Computed values

[GGA-PBE] CsScHf2O6 (Amm2, no. 38): orientationally averaged effective hole mass (harmonic average) = 1.909 m_e
[GGA-PBE] IrPd2NiGe2 (P-4m2, no. 115), +0.8% uniaxial strain along [001]: unit-cell edge length a = 3.716 angstrom, lattice parameter c = 6.481 angstrom, ρ = 11.30 g/cm^3, mean NN distance = 2.460 angstrom, shortest Ge–neighbor distance in the first coordination shell = 2.457 angstrom, d_max from Ge to its first coordination shell = 2.747 angstrom
[GGA-PBEsol] Co2NiAg (P3m1, no. 156): net magnetization = 1.0 μ_B/atom
[PBE+D3(BJ)] Hf2TiSe6 (P-3m1), +2.4% biaxial strain in the (11-20) plane: energy relative to the unstrained structure = 6.260 meV per atom, average in-plane stress (tensile positive) = 1.834 GPa
[GGA-PBEsol] PdCoSi2 (Pmn21): density of states within about 0.2 eV of the Fermi energy = 0.328 states/eV per atom
[MACE-MPA-0 (machine-learned potential)] ordered Ge1.5Si1.5N4 (Pm, no. 6), +1% uniaxial strain along [001]: V/N = 12 A^3/atom
[DFT-LDA] Ba2SnTiO6 (P4mm), started as P4mm (remark: doubtful: it includes the strain energy of another functional's geometry): ΔEf = -3.0 eV per atom
[GGA-PBEsol] Y3ScIn4B4N12 (P3m1, no. 156): ρ = 5.470 g/cm^3, mean NN distance = 1.880 angstrom, unit-cell edge length a = 6.617 angstrom, lattice parameter c = 7.864 angstrom, B-site bond length averaged over the 6 nearest neighbours = 1.867 angstrom
[PBE+D3(BJ)] GeSSe (P3m1, no. 156): second-order elastic constant C33 = 33.10 GPa
[DFT-LDA] RbYAl8 (C2/m), on the lattice of KYAl8: density of states within about 0.2 eV of the Fermi energy = 0.279 states/eV per atom
[r²SCAN] LaRu2Si2 (I4/mmm): V/N = 18 A^3/atom
[HSE06@PBE] GaAlS3 (R-3): calculated band gap = 2.3 eV
[GGA-PBE] RhNiAl2 (P4/mmm, no. 123), -3.6% biaxial strain in the (001) plane, other dimensions held: density of states within about 0.2 eV of the Fermi energy = 0.359 states/eV per atom, mean magnitude of the group velocity on the Fermi surface = 5.383 10⁵ m/s
[GGA-PBE] lonsdaleite (C) (P63/mmc): orientationally averaged effective hole mass (harmonic average) = 0.458 m_e; vs experiment: C (diamond, Fd-3m): hole mass = 0.75 m_e (298 K)
[LAK] AgIn2 (Fm-3m, no. 225): calculated band gap = 0.0 eV; vs experiment: AgIn2 (C16, I4/mcm): band gap = 0 eV (a metal, no gap)
[HSE06@PBE] Ga4N3Cl3, sheet, +1% uniaxial strain along a shortest lattice vector: calculated band gap = 3.6 eV
[r²SCAN] CaGa2 (P63/mmc, no. 194): V/N = 21 A^3/atom
[r²SCAN] fcc Nb: V/N = 19 A^3/atom; vs experiment: Nb (Im-3m): volume = 17.98 Å³/atom (diffraction)
[GGA-PBEsol] Zr4CAs4 (I4/mmm), at 1 GPa: calculated band gap = 0.0 eV
[GGA-PBE] TaNb2Mn3B3 (Pmma): net magnetization = 0.0 μ_B/atom
[WC] NbWIr6 (P-6m2, no. 187): density of states within about 0.2 eV of the Fermi energy = 0.446 states/eV per atom
[TPSS] AuAgSn (R3m, no. 160) (remark: doubtful): mean magnitude of the group velocity on the Fermi surface = 9.275 10⁵ m/s
[GGA-PBE] Hg4Sb (R-3m): ΔEf = 0.1 eV per atom
[SevenNet-0+D3(BJ) (machine-learned potential)] ordered Cd0.5Zn0.5PtF6 (P-1, no. 2), -4.5% biaxial strain in the (001) plane: V/N = 13 A^3/atom
[PET-OMat-S+D3(BJ) (machine-learned potential)] ordered MgCl1.5Br0.5 (P3m1, no. 156): ΔEf = -2.1 eV per atom
[GGA-PBEsol] CsGeI2Br (Pmmm, no. 47), -1% uniaxial strain along [100]: orientationally averaged effective hole mass (harmonic average) = 0.298 m_e, energy relative to the unstrained structure = 0.339 meV per atom, uniaxial normal stress (compression negative) = -0.277 GPa
[PET-MAD-S 1.6 (machine-learned potential)] Sc2AlN3 (I4/mmm, no. 139): second-order elastic constant C44 = 197.7 GPa
[EAM (force field)] Co2AgAl (P-6m2, no. 187): compression modulus = 127 GPa
[r²SCAN] HfWO5 (Pmn21, no. 31), at 4 GPa (remark: doubtful): orientationally averaged effective hole mass (harmonic average) = 1.918 m_e
[GGA-PBEsol] Sr2NbSnO6 (I4/m): ΔEf = -2.6 eV per atom
[PBE+D3(BJ)] WMo2S6 (Cm), +0.75% uniaxial strain along [010]: unit-cell edge length a = 12.12 angstrom, lattice parameter b = 3.178 angstrom, lattice parameter c = 9.434 angstrom, ρ = 6.054 g/cm^3, mean NN distance = 2.399 angstrom, shortest Mo–neighbor distance in the first coordination shell = 2.395 angstrom
[GGA-PBEsol] SiGe3O8 (C2), +3% uniaxial strain along [100], other dimensions held (remark: doubtful): orientationally averaged effective hole mass (harmonic average) = 2.827 m_e